Calculated properties

Al₃GaP₄ in Cm (uniaxial [010] strain of +2.4%) was studied in PBEsol, where its lattice parameter a equals 14.25 angstrom, its b lattice parameter equals 3.949 angstrom, its cell parameter along the c axis equals 6.617 angstrom, its theoretical density equals 2.765 g cm⁻³, its average nearest-neighbour interatomic distance equals 2.364 angstrom and its distance from aluminum to the closest atom in its first coordination shell equals 2.363 angstrom.
Within r2SCAN, O₅TiW in I4mm (under 16 GPa pressure) is found to have a lattice parameter a of 5.127 angstrom, a cell parameter along the c axis of 8.161 angstrom, a theoretical density of 4.825 g cm⁻³, an average nearest-neighbour interatomic distance of 1.802 angstrom, a distance from titanium to the closest atom in its first coordination shell of 1.788 angstrom and a largest Ti–ligand distance in the first coordination shell of 1.840 angstrom.
Within PBEsol, Au₂InPd in P4/mmm is found to have a lattice parameter a of 4.073 angstrom, a cell parameter along the c axis of 4.106 angstrom, a theoretical density of 15.00 g cm⁻³, an average nearest-neighbour interatomic distance of 2.880 angstrom, a distance from indium to the closest atom in its first coordination shell of 2.880 angstrom and a largest In–ligand distance in the first coordination shell of 2.892 angstrom.
In₂Ir in Fddd (+1.6% biaxial strain parallel to (010)) was studied in PBE, where its lattice parameter a equals 5.495 angstrom, its b lattice parameter equals 9.814 angstrom, its cell parameter along the c axis equals 18.58 angstrom, its theoretical density equals 11.19 g cm⁻³, its average nearest-neighbour interatomic distance equals 2.790 angstrom and its distance from iridium to the closest atom in its first coordination shell equals 2.747 angstrom.
Within PBEsol, B2 RuSc in Pm-3m (+2% biaxial strain parallel to (111)) is found to have a lattice parameter a of 3.191 angstrom, a theoretical density of 7.474 g cm⁻³, an average nearest-neighbour interatomic distance of 2.689 angstrom, a distance from scandium to the closest atom in its first coordination shell of 2.689 angstrom, a largest Sc–ligand distance in the first coordination shell of 2.787 angstrom and a strain component in the direction normal to (111) of -2.018 %. In the lab, unstrained RuSc (B2, Pm-3m) shows a density of 7.4 g/cm³. In the lab, unstrained RuSc (Pm-3m) shows a = 3.203 Å (experimental lattice constant quoted from earlier work).
MgO₂Zn in P3m1 was studied in LDA, where its lattice parameter a equals 3.231 angstrom, its cell parameter along the c axis equals 5.070 angstrom, its theoretical density equals 4.407 g cm⁻³, its average nearest-neighbour interatomic distance equals 1.951 angstrom, its distance from zinc to the closest atom in its first coordination shell equals 1.958 angstrom and its largest Zn–ligand distance in the first coordination shell equals 1.959 angstrom.
Within r2SCAN, BeSiZr in P6₃/mmc is found to have a lattice parameter a of 3.727 angstrom, a cell parameter along the c axis of 7.249 angstrom, a theoretical density of 4.888 g cm⁻³, an average nearest-neighbour interatomic distance of 2.372 angstrom, a distance from zirconium to the closest atom in its first coordination shell of 2.813 angstrom and a largest Zr–ligand distance in the first coordination shell of 2.813 angstrom. Experiment gives BeSiZr (P63/mmc) a = 3.71, c = 7.19 Å (filled NiAs type, X-ray diffraction) and a density of 4.95 g/cm³ (filled NiAs type, X-ray diffraction).
Within PBE, Nb₈Ru₄SnV in I4/mcm is found to have a lattice parameter a of 13.49 angstrom and a cell parameter along the c axis of 5.290 angstrom.
Within PBE+D3(BJ), GaInS₂ in P-6m2 is found to have a lattice parameter a of 3.728 angstrom, a cell parameter along the c axis of 15.72 angstrom, a theoretical density of 4.364 g cm⁻³ and an average nearest-neighbour interatomic distance of 2.441 angstrom.
Within PBE, ferric oxide in R-3c is found to have a lattice parameter a of 4.772 angstrom, a cell parameter along the c axis of 13.31 angstrom, a theoretical density of 6.061 g cm⁻³, an average nearest-neighbour interatomic distance of 1.895 angstrom, a distance from iron to the closest atom in its first coordination shell of 1.895 angstrom and a largest Fe–ligand distance in the first coordination shell of 1.962 angstrom. Experimentally, it has a = 5.03, c = 13.75 Å (hematite, XRD database card) and a density of 5.25 g/cm³ (288 to 293 K).
HfO₄Ti in Cmmm was studied in PBEsol, where its lattice parameter a equals 6.622 angstrom, its b lattice parameter equals 6.676 angstrom, its cell parameter along the c axis equals 3.093 angstrom, its theoretical density equals 7.054 g cm⁻³, its average nearest-neighbour interatomic distance equals 1.982 angstrom and its distance from oxygen to the closest atom in its first coordination shell equals 1.954 angstrom. When HfO4Ti (Pbcn) is measured, the density is 7.21 g/cm³.
CoGeNiSi in P2₁/m (-2% biaxial strain parallel to (010)) was studied in PBEsol, where its lattice parameter a equals 5.137 angstrom, its b lattice parameter equals 3.320 angstrom, its cell parameter along the c axis equals 5.718 angstrom, its theoretical density equals 7.437 g cm⁻³, its average nearest-neighbour interatomic distance equals 2.277 angstrom and its distance from nickel to the closest atom in its first coordination shell equals 2.279 angstrom.
Within PBE, SnTe₃Zn₂ in P3m1 (under 2 GPa pressure) is found to have a lattice parameter a of 4.299 angstrom, a cell parameter along the c axis of 12.10 angstrom, a theoretical density of 5.419 g cm⁻³, an average nearest-neighbour interatomic distance of 2.693 angstrom and an average distance from the Sn site to its 4 nearest neighbors of 3.085 angstrom.
Within PBEsol, Hf₂O₈ScTa in I-4 (+3% biaxial strain parallel to (001)) is found to have a lattice parameter a of 5.159 angstrom, a cell parameter along the c axis of 10.13 angstrom, a theoretical density of 8.757 g cm⁻³, an average nearest-neighbour interatomic distance of 2.021 angstrom and a strain component in the direction normal to (001) of -1.415 %.
Ag₄Cl₃F in P4/mmm (-1% biaxial strain parallel to (110)) was studied in PBEsol, where its lattice parameter a equals 3.805 angstrom, its cell parameter along the c axis equals 10.33 angstrom, its theoretical density equals 6.183 g cm⁻³, its average nearest-neighbour interatomic distance equals 2.474 angstrom, its distance from fluorine to the closest atom in its first coordination shell equals 2.358 angstrom and its largest F–ligand distance in the first coordination shell equals 2.358 angstrom.
Within PBE, CsRbCu2Hf2N4 in I-42m (+0.5% biaxial strain in the (001) plane) is found to have a lattice parameter a of 5.380 angstrom, a cell parameter along the c axis of 13.53 angstrom, a theoretical density of 6.434 g cm⁻³, an average nearest-neighbour interatomic distance of 2.298 angstrom, a distance from copper to the closest atom in its first coordination shell of 2.094 angstrom and a largest Cu–ligand distance in the first coordination shell of 2.171 angstrom.
Within PBE, Co₃FeMnSi₃ in P-31m is found to have a lattice parameter a of 6.735 angstrom and a cell parameter along the c axis of 4.789 angstrom.
Co₂NiSi₆ in P-3m1 (under 8 GPa pressure) was studied in PBEsol, where its lattice parameter a equals 3.710 angstrom, its cell parameter along the c axis equals 9.143 angstrom, its theoretical density equals 5.259 g cm⁻³, its average nearest-neighbour interatomic distance equals 2.256 angstrom, its distance from cobalt to the closest atom in its first coordination shell equals 2.238 angstrom and its largest Co–ligand distance in the first coordination shell equals 2.283 angstrom.
Within r2SCAN, In₈SSeTe₆ in Cmm2 is found to have a lattice parameter a of 7.102 angstrom, a b lattice parameter of 12.04 angstrom, a cell parameter along the c axis of 12.00 angstrom, a theoretical density of 5.811 g cm⁻³, an average nearest-neighbour interatomic distance of 2.907 angstrom and a distance from tellurium to the closest atom in its first coordination shell of 2.824 angstrom.
BaS₆SnTi₂ in P4/mmm was studied in PBE, where its lattice parameter a equals 4.805 angstrom, its cell parameter along the c axis equals 9.525 angstrom, its theoretical density equals 4.109 g cm⁻³, its average nearest-neighbour interatomic distance equals 2.579 angstrom, its distance from sulfur to the closest atom in its first coordination shell equals 2.352 angstrom and its largest S–ligand distance in the first coordination shell equals 2.410 angstrom.
Within PBEsol, D022 Pt₃V in I4/mmm is found to have a lattice parameter a of 3.842 angstrom, a cell parameter along the c axis of 7.824 angstrom, a theoretical density of 18.29 g cm⁻³, an average nearest-neighbour interatomic distance of 2.717 angstrom, a distance from vanadium to the closest atom in its first coordination shell of 2.717 angstrom and a largest V–ligand distance in the first coordination shell of 2.742 angstrom. Experimentally, it has a = 3.86 Å (TiAl3 type (DO22)).
Within PBE, ZnAl2O4 spinel in Fd-3m is found to have a lattice parameter a of 8.177 angstrom, a theoretical density of 4.454 g cm⁻³, an average nearest-neighbour interatomic distance of 1.939 angstrom, a distance from zinc to the closest atom in its first coordination shell of 1.975 angstrom and a largest Zn–ligand distance in the first coordination shell of 1.975 angstrom. Experimentally, ZnAl2O4 (Fd-3m) has a = 8.086 Å (spinel, X-ray diffraction) and a density of 4.58 g/cm³ (293 K).
Within PBE+U, CoF₅In in Cmcm is found to have a lattice parameter a of 3.976 angstrom, a b lattice parameter of 10.49 angstrom and a cell parameter along the c axis of 10.24 angstrom.
As₂CaPd₄Zr in R-3m (under 2 GPa pressure) was studied in PBEsol, where its lattice parameter a equals 4.537 angstrom, its cell parameter along the c axis equals 22.86 angstrom, its theoretical density equals 8.637 g cm⁻³ and its average nearest-neighbour interatomic distance equals 2.673 angstrom.
Al₃As₃In₂P₂ in Cm (uniaxial [001] strain of +1.6%) was studied in PBE, where its lattice parameter a equals 13.64 angstrom, its b lattice parameter equals 4.096 angstrom, its cell parameter along the c axis equals 10.25 angstrom, its theoretical density equals 4.001 g cm⁻³, its average nearest-neighbour interatomic distance equals 2.458 angstrom and its distance from aluminum to the closest atom in its first coordination shell equals 2.370 angstrom.
As₄Cu₆K₃Na₃ in Cm (-0.75% biaxial strain parallel to (001)) was studied in PBEsol, where its lattice parameter a equals 13.70 angstrom, its b lattice parameter equals 5.412 angstrom, its cell parameter along the c axis equals 9.499 angstrom, its theoretical density equals 4.193 g cm⁻³, its average nearest-neighbour interatomic distance equals 2.675 angstrom and its distance from sodium to the closest atom in its first coordination shell equals 3.103 angstrom.
B₂Ga₂InP₅ in I-4m2 (-0.5% biaxial strain parallel to (001)) was studied in PBEsol, where its lattice parameter a equals 3.560 angstrom, its cell parameter along the c axis equals 26.94 angstrom, its theoretical density equals 4.191 g cm⁻³, its average nearest-neighbour interatomic distance equals 2.174 angstrom, its distance from phosphorus to the closest atom in its first coordination shell equals 2.062 angstrom and its largest P–ligand distance in the first coordination shell equals 2.308 angstrom.
Ca₂O₆Tl₃V in Fddd was studied in PBE+U, where its lattice parameter a equals 7.522 angstrom, its b lattice parameter equals 9.849 angstrom and its cell parameter along the c axis equals 20.18 angstrom.
AlGa₃In₄N₈ in P3m1 (-1% biaxial strain parallel to (11-20)) was studied in r2SCAN, where its lattice parameter a equals 3.336 angstrom, its cell parameter along the c axis equals 21.74 angstrom, its theoretical density equals 6.343 g cm⁻³, its average nearest-neighbour interatomic distance equals 2.002 angstrom, its distance from gallium to the closest atom in its first coordination shell equals 1.921 angstrom and its largest Ga–ligand distance in the first coordination shell equals 2.025 angstrom.
NbTaW₂ in P2/m (-1.6% biaxial strain parallel to (001)) was studied in r2SCAN, where its lattice parameter a equals 2.760 angstrom, its b lattice parameter equals 4.481 angstrom, its cell parameter along the c axis equals 5.446 angstrom, its theoretical density equals 16.01 g cm⁻³, its average nearest-neighbour interatomic distance equals 2.760 angstrom and its distance from tungsten to the closest atom in its first coordination shell equals 2.760 angstrom.
FeNi in I4₁/amd was studied in PBEsol, where its lattice parameter a equals 3.502 angstrom, its cell parameter along the c axis equals 7.059 angstrom, its theoretical density equals 8.787 g cm⁻³ and its average nearest-neighbour interatomic distance equals 2.476 angstrom. In experiments on FeNi (tetrataenite, P4/mmm), the density is 8.28 g/cm³.
hexagonal tungsten disilicide (-1% biaxial strain parallel to (11-20)) was studied in r2SCAN, where its lattice parameter a equals 4.553 angstrom, its cell parameter along the c axis equals 6.547 angstrom, its theoretical density equals 10.10 g cm⁻³, its average nearest-neighbour interatomic distance equals 2.541 angstrom, its distance from tungsten to the closest atom in its first coordination shell equals 2.552 angstrom and its largest W–ligand distance in the first coordination shell equals 2.676 angstrom. Experiment gives unstrained WSi2 (CrSi2 type (C40), P6222) a density of 10.12 g/cm³ (X-ray density). Experiment gives unstrained WSi2 (CrSi2 type, hexagonal, P6222) a = 4.614, c = 6.414 Å (300 K).